HSE06+D3 gives m-lanthanum orthoniobate a volume of 13.4 A^3/atom. Measurements on it find a volume of 13.85 Å³/atom (diffraction).
HSEsol gives tricesium arsenide (P6_3cm, #185) a calculated smallest direct band-gap energy Eg,dir of 0.56 eV.
PBE+D3 predicts that cubic tricopper nitride has a volume of 13.5 A^3/atom. As measured, Cu3N (Pm-3m) has a volume of 13.87 Å³/atom (diffraction).
revTPSS gives Magnéli phase tetratitanium heptaoxide a volume of 10.6 A^3/atom. When it is measured, the volume is 10.56 Å³/atom (diffraction).
r2SCAN0 gives zirconium nickel stannide half-Heusler a calculated smallest direct band-gap energy Eg,dir of 2.05 eV. Experimentally, it has a smallest direct gap of 1.0 eV (half-Heusler, single crystal, optical reflectivity with Kramers-Kronig analysis).
r2SCAN0 predicts that Th3P4-type trihafnium tetranitride has a second-order elastic constant C33 of 426 GPa, a second-order elastic constant C44 of 114 GPa and a second-order elastic constant C66 of 114 GPa.
DFT-PBE predicts that NaYbS2 (R-3m, #166) has an enthalpy of formation of -1.57 eV per atom.
HSE06 with spin-orbit coupling gives cubic vacancy-ordered double perovskite rubidium hexaiodotellurate(IV) (structure from r2SCAN with the rVV10 vdW correction) a calculated energy gap of 1.50 eV. Measurements on Rb2TeI6 (P4/mnc) find an optical gap of 1.46 eV (300 K, diffuse reflectance).
revPBE+D3 gives zircon (ZrSiO4) a volume of 11.0 A^3/atom. In the lab, ZrSiO4 (I41/amd) shows a volume of 10.90 Å³/atom (diffraction).
OFR2 gives chalcopyrite TlCuSe2 a cell length a of 5.847 angstrom and a cell length c of 11.760 angstrom. Experimentally, it has a = 5.832, c = 11.63 Å (chalcopyrite).
DFT-r2SCAN gives Sc2Co (I4/mcm, #140) an atomisation energy per atom of 4.38 eV per atom.
G0W0@PBE gives RbInS2 (C2/c) (on the r2SCAN+rVV10 structure) a calculated smallest direct band-gap energy Eg,dir of 3.67 eV.